Sc3Pd2Ni (space group P4/mmm, No. 123), -2% strain applied along the [110] axis / optB88-vdW / atomic volume: 17.1 Å3/atom
Fe6Sn3SiGe2 (space group Immm, No. 71) / HSE06 hybrid DFT / atomic volume: 12.9 Å3/atom
SnB2TiSe6 (space group R-3, No. 148) / HSE06 hybrid DFT / atomic volume: 23.5 Å3/atom
Zn2SeS (space group P-4m2, No. 115), superlattice with a 4 + 4 repeat / r2SCAN meta-GGA / atomic volume: 21.1 Å3/atom
GeSnC3 (space group R-3m, No. 166) / r2SCAN+rVV10 / atomic volume: 12.5 Å3/atom
Pb2Mg2STe2Se (space group Amm2, No. 38) / MS0 / atomic volume: 29.0 Å3/atom
ScTiFe2Re2 (space group Imm2, No. 44) / DFT (PBEsol) / atomic volume: 14.6 Å3/atom
Sr2SnO4 (space group P21/m, No. 11) / r2SCAN meta-GGA / atomic volume: 17.8 Å3/atom
Cu3Au-type Pt3Sn / vdW-DF3-opt2 / atomic volume: 16.4 Å3/atom [lab value: volume = 16.00 Å³/atom (diffraction)]
NaMg2InSe4 (space group I-42m, No. 121) / r2SCAN meta-GGA / atomic volume: 28.3 Å3/atom
Pb5Se4Te (space group R-3m, No. 166), -1% (0001) biaxial strain / r2SCAN meta-GGA / atomic volume: 30.2 Å3/atom
kesterite Ag2ZnSiSe4 / MS-PBEl / atomic volume: 24.5 Å3/atom
TaRuAs (space group F-43m, No. 216), +1.5% (111) biaxial strain / SCAN / atomic volume: 17.4 Å3/atom
WNi2 (space group Immm, No. 71), -1% (001) biaxial strain / SevenNet-0 (machine-learned potential) / atomic volume: 12.4 Å3/atom
LiFeBr4 (space group I-4, No. 82) / HSE06 hybrid DFT / atomic volume: 34.9 Å3/atom
TiMoSSe3 (space group P3m1, No. 156), +0.8% (0001) biaxial strain / r2SCAN+D3(BJ) / atomic volume: 20.8 Å3/atom
Ag2GaAlO4 (space group Pmma, No. 51) / PET-OMAD-S (machine-learned potential) / atomic volume: 11.4 Å3/atom
SrCaF4 (space group I41/amd, No. 141) / MS0 / atomic volume: 15.0 Å3/atom
BaCa3Zn4Ge4 (space group C2/m), -2.4% uniaxial strain along [001] / r2SCAN+SOC / atomic volume: 22.9 Å3/atom
Al3In5 (space group Amm2, No. 38) / mBEEF / atomic volume: 22.3 Å3/atom
ZnO (space group I4/m, No. 87) / r2SCAN+D3(BJ) / atomic volume: 13.9 Å3/atom [lab value: ZnO (P63mc): volume = 11.80 Å³/atom (diffraction)]
Cs2TiF4Cl2 (space group C2/m, No. 12) / HISS / atomic volume: 27.4 Å3/atom
CaO2 (space group Immm, No. 71) / MACE-MPA-0 (machine-learned potential) / atomic volume: 13.1 Å3/atom
TiAl5 (space group C2/m, No. 12) / DFT (PBEsol) / atomic volume: 16.0 Å3/atom